Calculated properties

* AlVO3 (space group C2/m): SevenNet-0 (machine-learned potential) volume 10.0 Å³ per atom
* In4AsP3S8Se8 (space group C2): r2SCAN volume 27.2 Å³ per atom
* V12AlSn3 (space group Fm-3): PBEsol volume 14.4 Å³ per atom
* MgGa2SeSTe2 (space group P1): PBEsol volume 27.4 Å³ per atom
* Ca2Sc3Se6 (space group C2/m): PET-MAD-S 1.6 (machine-learned potential) volume 24.6 Å³ per atom
* HfTe5 (space group Cm): HSE06+D3 volume 32.5 Å³ per atom; vs measured: HfTe5 (Cmcm): volume 32.95 Å³/atom (diffraction)
* Nb6MoCr (space group I4/mmm): SevenNet-0 (machine-learned potential) volume 17.3 Å³ per atom
* ScZr3In3 (space group P63/m): r2SCAN volume 22.7 Å³ per atom
* Li2PtBr6 (space group P-31m): r2SCAN+D3(BJ) volume 25.6 Å³ per atom
* rock-salt YSb (space group Fm-3m): r2SCAN+rVV10 volume 29.7 Å³ per atom; vs measured: volume 29.28 Å³/atom (diffraction)
* Ni7GaAs2 (space group I4/mmm): r2SCAN volume 12.3 Å³ per atom
* Ti4Rh8NiPd3 (space group I4/mmm): PBEsol volume 13.7 Å³ per atom
* IrPS3Se (space group C2/m): HSE06+D3 volume 21.1 Å³ per atom
* BaSeS (space group Cc): PET-OMAD-S+D3(BJ) (machine-learned potential) volume 28.8 Å³ per atom
* Zr2Ti2CrN5 (space group I4/mmm): r2SCAN volume 10.6 Å³ per atom
* La3RuTe (space group C2/m): r2SCAN volume 30.5 Å³ per atom
* TaTi2Fe3As3 (space group Amm2): HSE06 volume 13.2 Å³ per atom
* Sn2CdSeTe2 (space group C2): HSE06 volume 29.2 Å³ per atom
* WPd8 (space group I4/mmm): EAM (force field) volume 15.2 Å³ per atom
* Rb3TaS2Se2 (space group Fmm2): MACE-MPA-0 (machine-learned potential) volume 35.7 Å³ per atom
* Ru4IrNiAl4 (space group P4mm): SevenNet-0 (machine-learned potential) volume 13.4 Å³ per atom
* Ti3Ru2NiGa2Al (space group Amm2): PET-OMat-S (machine-learned potential) volume 14.8 Å³ per atom
* PtTa2S2Se4 (space group C2/m): r2SCAN+D3(BJ) volume 21.1 Å³ per atom
* In4Al4Se7S (space group Pm): r2SCAN+rVV10 volume 26.6 Å³ per atom